DFT results

Compound  Space group  System  Theory  Remark  Result  experiment
2H-MoTe2  -  +0.75% strain applied along the [1-100] axis  rev-vdW-DF2  -  lattice constant a 3.568 Å; unit-cell parameter c 14.08 Å; density ρ 7.549 g/cm³; mean nearest-neighbour distance 2.739 Å; shortest Te nearest-neighbour distance 2.739 Å; maximum first-shell bond length around tellurium 2.744 Å  unstrained MoTe2 (2H, P63/mmc): a = 3.519, c = 13.964 Å (slightly Te-deficient, MoTe2-x with x 0.01-0.1); unstrained MoTe2 (hexagonal, P63/mmc): density 7.7 g/cm³ (298 K)
Mo2RhNi  I4/mmm  -  HISS+SOC  -  theoretical energy band gap 0.00 eV  -
RuRhAl2  P4/mmm  -  RPA@r²SCAN  -  formation enthalpy -0.91 eV atom⁻¹  -
4H-SnS2  P63mc  +3.6% shear strain between [0001] and [1-100]  B3LYP  -  theoretical energy band gap 2.68 eV  unstrained SnS2 (4-layer polytype, P63mc): band gap 2.22 eV (optical absorption)
RbSbO2  C2/c  -  vdW-DF2  -  atomic volume 22.3 Å³/atom  -
Ti2NbV2Fe  C2/m  -1.5% biaxial strain in the (100) plane  r²SCAN  without LO-TO splitting  top zone-centre optical mode 389 cm⁻¹  -
YZnGa3  I4mm  -  PET-OMAD-S (machine-learned potential)  without LO-TO splitting  top zone-centre optical mode 267 cm⁻¹  -
GdCuOSe  P4/nmm  +0.75% strain applied along the [100] axis  MACE-MPA-0 (machine-learned potential)  -  atomic volume 17.2 Å³/atom  -
CsCl3  R-3m  -  MACE-MPA-0 (machine-learned potential)  -  formation enthalpy -1.17 eV atom⁻¹  -
Ba4N2FI  R-3m  on the lattice of Ba4N2FBr  r²SCAN  doubtful  ε_s 48.4  -
GeSc2STe3  R3m  -  r²SCAN  -  N(E) within ~0.2 eV of E_F 0.244 states/eV per atom  -
CsHS  P21/m  (010) biaxial strain, ε = +0.5%  GGA-PBEsol  -  atomic volume 29.6 Å³/atom  -
InAlPSb  Pmm2  at 2 gigapascals  TASK  -  theoretical min. direct gap 1.254 eV  -
V2AlC MAX phase  -  -  BEEF-vdW  -  formation enthalpy -0.54 eV atom⁻¹  formation enthalpy -188 kJ/mol, or -0.488 eV per atom (give or take 0.037, at 298 K, from a reaction's equilibrium temperature)
HgHfBr6  R-3  -  r²SCAN0  -  theoretical min. direct gap 3.476 eV  -
InGa3P3As  Amm2  uniaxial strain ∥ [001]: +1%, transverse dimensions constant  PBEsol+D3+SOC  -  theoretical energy band gap 0.72 eV  -
NbTaCN  P31m  -  HSE06  doubtful: it includes the strain energy of another functional's geometry  formation enthalpy -0.79 eV atom⁻¹  -
GaAl2B2N5  R3m  -2.25% biaxial strain in the (0001) plane  r²SCAN  without LO-TO splitting  top zone-centre optical mode 1213 cm⁻¹  -
NbTaWMo  Pmmm  -  PET-MAD-S 1.6 (machine-learned potential)  -  bulk elastic modulus 161 GPa  -
InGaPAs  R3m  -  GGA-PBEsol  without LO-TO splitting  top zone-centre optical mode 351 cm⁻¹  -
YNbN2  R-3m  -  GGA-PBEsol  -  lowest zone-center optical phonon frequency (negative if imaginary) 150.2 cm⁻¹  -
La3Tl3SeS2Te3  Cm  -  r²SCAN  -  density ρ 6.272 g/cm³; mean nearest-neighbour distance 3.103 Å; lattice constant a 7.789 Å; lattice parameter b 13.49 Å; unit-cell parameter c 8.260 Å; conventional unit-cell parameter β 108.4 degrees  -
CdS  P42/mnm  -3.6% uniaxial strain along [110]  GW (G0W0 from HSE06)  -  theoretical min. direct gap 2.491 eV  unstrained CdS (P63mc): band gap 2.45 eV (298 K)
CaScTeSe  R3m  -  HSE03  -  N(E) within ~0.2 eV of E_F 0.461 states/eV per atom; mean Fermi velocity ⟨v_F⟩ 4.784 10⁵ m/s  -